First-principles data

ordered In0.5Ga0.5Sb [P4/mmm], uniaxial [110] strain of +3%, laterally clamped | GGA-PBEsol | density of states within about 0.2 eV of the Fermi level 0.592 states/eV per atom | mean Fermi velocity 8.534 10⁵ m/s | energy relative to the unstrained cell 7.666 meV/atom | uniaxial stress, positive in tension 2.969 GPa
PtNiCu3Al5 [P4mm] | r2SCAN meta-GGA | lattice constant a 2.960 Å | lattice constant c 14.79 Å | density 7.422 g/cm³ | mean distance to the nearest neighbour 2.546 Å
Ru4Cu3Al3 [Cm], +0.8% biaxial strain in the (001) plane | r2SCAN meta-GGA | volume 13.2 Å³/atom
NaInAs [P-1] | GGA-PBEsol | volume 24.7 Å³/atom
C4H15B11Br6Ge [P-1] | r2SCAN+D3(BJ) (remark: doubtful) | hole mass (harmonic mean over directions) 2.342 m_e
Cs3LuF6 [Fm-3m] | GGA-PBEsol | calculated band gap 4.91 eV
BaSrSbBr [R3m] | rev-vdW-DF2 | shear modulus (Hill average) 13.62 GPa | Young's modulus (Hill average) 34.26 GPa | elastic constant C11 45.66 GPa | elastic constant C12 15.80 GPa | elastic constant C13 16.13 GPa
CsH [Pm-3m], under biaxial strain of +3% in the (111) plane | DFT-LDA | volume 25.0 Å³/atom; vs observed: unstrained CsH (Fm-3m): volume = 32.40 Å³/atom (diffraction)
U3O8 [Cmmm], initialized in the C222 phase | PBEsol+SOC (remark: doubtful) | calculated band gap 0.00 eV; vs observed: U3O8 (Amm2): band gap = 1.89 eV (film, UV-vis spectroscopy)
Cd2SO4 [P2/c] | r2SCAN+D3(BJ) | hole mass (harmonic mean over directions) 0.545 m_e
scheelite SrWO4 [I41/a], +1.5% uniaxial strain along [110] | PET-OMat-S (machine-learned potential) | volume 15.4 Å³/atom
VNi2Zn3 [P4/mmm] | GGA-PBEsol (remark: without LO-TO splitting) | top optical phonon 273 cm-1